Simulation summary

formula, space group, case, theory, remark, result, experiment
Ru2InSn, P4/mmm, -, GGA-PBEsol, -, cell volume per atom 16 Å³/atom, -
SrLuZn2Si2, P-3m1, -, r²SCAN, -, cell volume per atom 21 Å³/atom, -
AgSrCO3F, P-6m2, on the lattice of KSrCO3F, HSE06, -, calculated E_g^dir 3.232 eV, -
Zr2VMo3N6, P312, -, r²SCAN, -, cell volume per atom 10 Å³/atom, -
MnFe3Ni2Ge2, Fmmm, -, GGA-PBEsol, -, density of states within about 0.2 eV of the Fermi energy 0.512 states/eV per atom; spin polarization near the Fermi level -25.49 %; largest on-site spin moment 2.624 Bohr magnetons, -
K2SeSO8, P1, -, BEEF-vdW, -, cell volume per atom 17 Å³/atom, -
InAs, P42/mnm, -, LDA, -, cell volume per atom 29 Å³/atom, InAs (F-43m): volume = 27.79 Å³/atom (diffraction)
Rb2CuBr3Cl, Amm2, on the lattice of Rb2AgBr3Cl, GGA-PBEsol, without LO-TO splitting, highest-frequency Γ mode without LO–TO splitting 277 cm⁻¹, -
InGa2Bi3, I-4m2, -, GGA-PBEsol, -, formation enthalpy 0.1 eV atom⁻¹, -
GaAlSb2, P3m1, -, GGA-PBEsol, -, elastic stiffness coefficient c44 22.85 GPa; Poisson's ratio (Hill) 0.267; estimated Vickers hardness (empirical correlation) 4.383 GPa; longitudinal wave speed c_L in a polycrystal 4.327 km/s; transverse wave speed c_T in a polycrystalline solid 2.439 km/s; elastic Debye temperature θ_D 263.1 K, "Al0.5Ga0.5Sb (alloy, F-43m): Knoop hardness = 335 kgf/mm² (polycrystal)"
D03 Mn3Si, -, -2.4% uniaxial strain along [001], MN15-L, -, calculated electronic band gap 0.0 eV, "unstrained Mn3Si (Fm-3m): band gap = 0 eV (metallic, no gap)"
Ca2Mg2Se3S, Amm2, -, r²SCAN, -, cell volume per atom 25 Å³/atom, -
Cd4S3Te, P-4m2, -, LDA, -, calculated E_g^dir 0.294 eV, -
Ta2Co, I4/mcm, -3% biaxial strain in the (001) plane, LDA, -, density of states within about 0.2 eV of the Fermi energy 0.760 states/eV per atom; E_strain 40.17 meV per atom; average in-plane stress (tensile positive) -15.10 GPa, -
Lu4S2TeSeH4, C2/m, -, HSE06, -, calculated electronic band gap 2.7 eV, -
hexagonal ZnS, -, +2.25% shear strain between [0001] and [1-100], HSE06, -, calculated E_g^dir 3.429 eV, "unstrained ZnS (2H, P63mc): band gap = 3.91 eV (2 K, gap at Gamma)"
CdIn2S4, I-42m, -, r²SCAN, -, cell volume per atom 26 Å³/atom, CdIn2S4 (Fd-3m): volume = 22.48 Å³/atom (diffraction)
Pb4SSe2Te, R3m, -, SevenNet-l3i5 (machine-learned potential), -, cell volume per atom 31 Å³/atom, -
CdSnZn2Te4, I-4, -, PBEsol+D3(BJ), -, electron effective mass 0.22 mₑ, -
HfSn2S6, R-3, -, DD-r2SCANH, -, calculated E_g^dir 2.206 eV, -
CsOsF6, R-3m, +2.4% shear strain between [1-100] and [11-20], GGA-PBEsol, -, largest on-site spin moment 1.587 Bohr magnetons; E_strain 0.244 meV per atom; τ_shear 0.173 GPa, -
Cr3Co6In2Ga, Immm, -, GGA-PBEsol, -, magnetic moment 0.8 Bohr magnetons per atom, -
AuBr3, P-1, at 4.5 GPa, HSE06+D3, -, calculated electronic band gap 1.4 eV, -
Ba2AuP, Fm-3m, -, r²SCAN, -, lowest optical phonon frequency at Γ (imaginary shown as negative) 63.48 cm⁻¹; isotropic average of the lattice thermal conductivity tensor at 300 K 1.293 W m⁻¹ K⁻¹; average κ_L at 300 K (isotopically pure) 1.295 W m⁻¹ K⁻¹, -